ordered Ga0.5Al0.5Sb (Pmm2, #25)
functional: GGA-PBEsol
volume: 29.0 Å³ per atom

C18H10Cl2O2S2 (P-1, #2), under 4 GPa
functional: rVV10
remark: doubtful: the cell isn't fully relaxed
volume: 9.4 Å³ per atom
experiment: C18H10Cl2O2S2 (P-1) at ambient pressure: volume 11.20 Å³/atom (130 K, diffraction)

Cu3InS6 (Cmmm, #65)
functional: GGA-PBEsol
volume: 17.8 Å³ per atom

Au2SnSe2Te (Cmc21, #36), under 0.5 GPa
functional: GGA-PBEsol
volume: 27.8 Å³ per atom

AuGaSTe (Cc, #9)
functional: PET-MAD-S 1.6 (machine-learned potential)
volume: 26.1 Å³ per atom

P4S9 (tetraphosphorus nonasulfide) (P21/c, #14), +1% uniaxial strain parallel to [100]
functional: r2SCAN+D3(BJ)
volume: 25.0 Å³ per atom
experiment: unstrained P4S9 (P21/c): volume 25.03 Å³/atom (diffraction)

PtIn2GeO6 (R3, #146), +1.2% uniaxial strain parallel to [0001]
functional: r²SCAN
volume: 11.9 Å³ per atom

C4Br4S3 (P-1, #2)
functional: PET-MAD-S 1.6+D3(BJ) (machine-learned potential)
volume: 22.8 Å³ per atom

CH4N2O (P21212), at 0.5 GPa
functional: HSE06+D3(BJ)
remark: doubtful: it relaxed to a cell whose proportions differ from the given one's by over 8%
volume: 8.1 Å³ per atom

HfTaSnTe6 (P3m1, #156)
functional: r2SCAN+D3(BJ)
volume: 30.2 Å³ per atom

TaTe3Se (Ama2, #40)
functional: GGA-PBEsol
volume: 27.0 Å³ per atom

VFeCoRh (Pmmm, #47)
functional: PET-OMat-S (machine-learned potential)
volume: 12.3 Å³ per atom